With r²SCAN, we obtain for MgHgS2 in R3m (remark: without LO-TO splitting) a maximum zone-center phonon frequency (no LO-TO splitting) of 331 1/cm.

With r²SCAN, we obtain for Y2C3N6 in C2/m (+2.4% biaxial strain in the (001) plane) a longest N–X distance (X = first-shell neighbor) of 1.240 Å and a strain perpendicular to the (001) plane of -0.807 %.

Calculations on Ru3Ga in Fm-3m with SevenNet-l3i5 (machine-learned potential) (remark: without LO-TO splitting) yield a maximum zone-center phonon frequency (no LO-TO splitting) of 190 1/cm.

With r2SCAN+SOC, we obtain for Na2MgHgF6 in R3 a formation energy per atom of -2.8 eV per atom.

With PET-OMat-S (machine-learned potential), we obtain for LaSe2 in Immm a volume of 30 Å³ per atom.

Calculations on B3As2Sb in P3m1 (-0.75% biaxial strain in the (10-10) plane) with B3PW91 yield a computed smallest direct gap of 2.707 eV.

Calculations on In2Ga2P3Sb in R3m with GGA-PBEsol yield a minimum optical phonon frequency ω_min at the Γ point (imaginary modes negative) of 40.68 1/cm.

With r²SCAN, we obtain for CoNiCuAl2 in P3m1 (+4.5% shear strain between [0001] and [1-100]) a computed band gap of 0.0 eV.

Calculations on Cs6OSe2 in P-3m1 (on the lattice of Cs6OPo2) with GGA-PBEsol (remark: without LO-TO splitting) yield a maximum zone-center phonon frequency (no LO-TO splitting) of 211 1/cm.

Calculations on Al4NAs2P in P3m1 with r²SCAN (remark: doubtful: the gap is so narrow that the bands may be inverted) yield a m_e* of 0.17 m_0.

Calculations on Ti2CoPb in F-43m with HSE (remark: doubtful) yield a largest atomic spin magnetic moment of 1.787 μ_B.

With MACE-MPA-0 (machine-learned potential), we obtain for CrAuSe4 in P2/m a bulk modulus of 41 GPa.

With PET-MAD-S 1.6 (machine-learned potential), we obtain for LaPtSb in P3m1 (remark: doubtful) a single-crystal elastic constant C44 of 32.23 GPa, a Poisson's ratio ν_H in the Hill approximation of 0.351, a speed of sound (longitudinal, polycrystalline) of 3.480 km s⁻¹, a transverse acoustic velocity v_T in polycrystalline form of 1.669 km s⁻¹ and a Debye temperature from elastic wave velocities of 189.8 K.

With r2SCAN-L, we obtain for fluorite-type CoSi2 in Fm-3m (-1% uniaxial strain along [111]) a volume of 13 Å³ per atom. Experimentally, unstrained CoSi2 (Fm-3m) has a volume of 12.87 Å³/atom (diffraction).

With PBEsol+DMFT, we obtain for gamma-MoC in P-6m2 a max. long-lived d moment (PM state) of 0.000 μ_B, a largest instantaneous d-shell magnetic moment of 1.703 μ_B and a quasiparticle mass renormalization of 1.062.

Calculations on CaRhNi in Imma with GGA-PBEsol yield a DOS within ~0.2 eV of E_F of 0.767 states/eV per atom, a G_H of 56.96 GPa, an E_Hill of 148.2 GPa, an unscreened plasma energy averaged over polarisation directions of 4.008 eV, a ρ_0λ averaged over transport directions of 12.36 10⁻¹⁶ Ω m² and a Poisson's ratio ν_H in the Hill approximation of 0.301.

Calculations on LuInB2O6 in R-3 with OFR2 yield a hole effective mass (harmonic mean over directions) of 1.512 m_0.

With r²SCAN, we obtain for KLiBe2Bi2 in P-3m1 a ρ_calc of 5.710 g cm⁻³, a mean distance to the closest neighbouring atom of 2.781 Å, a cell parameter a of 4.309 Å, a unit cell dimension c of 8.720 Å and a Bi-site bond length averaged over the 3 nearest neighbours of 2.607 Å.

Calculations on LiGaTe2 in P-4m2 with HSE yield a computed smallest direct gap of 1.485 eV. As measured, LiGaTe2 (chalcopyrite, I-42d) has a band gap of 2.31 eV.

With PET-OMat-S (machine-learned potential), we obtain for Y2Rh3Si in R-3m a minimum optical phonon frequency ω_min at the Γ point (imaginary modes negative) of 74.92 1/cm.

With BEEF-vdW, we obtain for TlAsF6 in R-3 (-1.5% biaxial strain in the (11-20) plane) a volume of 17 Å³ per atom.

Calculations on MoWV8 in P-1 with HSE12s yield a computed band gap of 0.0 eV.

With r²SCAN, we obtain for Ti5Al2 in C2/m a computed band gap of 0.0 eV.

Calculations on HfZrO4 in I-4m2 (-1.5% biaxial strain in the (001) plane) with DD-r2SCANH yield a computed smallest direct gap of 7.126 eV.